Computed values

GGA-PBE gives InGa3PAs2Sb (Pm, monoclinic) a volume of 26.6 Å3/atom.

r²SCAN gives FeCo3Ni4B4 (Amm2, orthorhombic) a volume of 8.7 Å3/atom.

DFT-LDA gives CaCo2P2 (I4/mmm, tetragonal) a volume of 13.3 Å3/atom.

MACE-MPA-0+D3(BJ) (machine-learned potential) gives In9Ga3Se9Te2S (P31m, trigonal) a volume of 29.2 Å3/atom.

PET-OMAD-S (machine-learned potential) predicts that EuGe2-type BaSi2 has a volume of 24.6 Å3/atom. Experimentally, it has a volume of 25.20 Å³/atom (diffraction).

PET-MAD-S 1.6 (machine-learned potential) predicts that hcp Mg (P63/mmc, hexagonal) has a volume of 22.8 Å3/atom. Experiment gives it a volume of 23.24 Å³/atom (diffraction).

PBE+D3(BJ) gives S (P3221, trigonal) a volume of 23.8 Å3/atom. Measurements on S (Fddd) find a volume of 25.32 Å³/atom (diffraction).

DFT-LDA gives Ge a volume of 22.8 Å3/atom. As measured, it has a volume of 22.63 Å³/atom (298 K, diffraction).

GGA-PBE gives La3YAl4O12 (Im-3m) a volume of 10.9 Å3/atom.

MACE-MPA-0 (machine-learned potential) gives Fe3Co2Ni7 (P2/m) a volume of 11.2 Å3/atom.

GGA-PBEsol gives GaSb a volume of 28.5 Å3/atom.

GGA-PBEsol predicts that Hg3ZnSeSTe2 (Cm) has a volume of 28.8 Å3/atom.

GGA-PBE predicts that CuAu (C2/m, monoclinic) has a volume of 15.4 Å3/atom. Experiment gives CuAu (P4/mmm) a volume of 14.39 Å³/atom (diffraction).

GGA-PBE predicts that SnSi (Pmma, orthorhombic) has a volume of 27.5 Å3/atom.

GGA-PBE gives Ca2WSeO8 (I-4) a volume of 13.3 Å3/atom.

GGA-PBEsol predicts that SrGaAl (P-6m2) has a volume of 26.2 Å3/atom.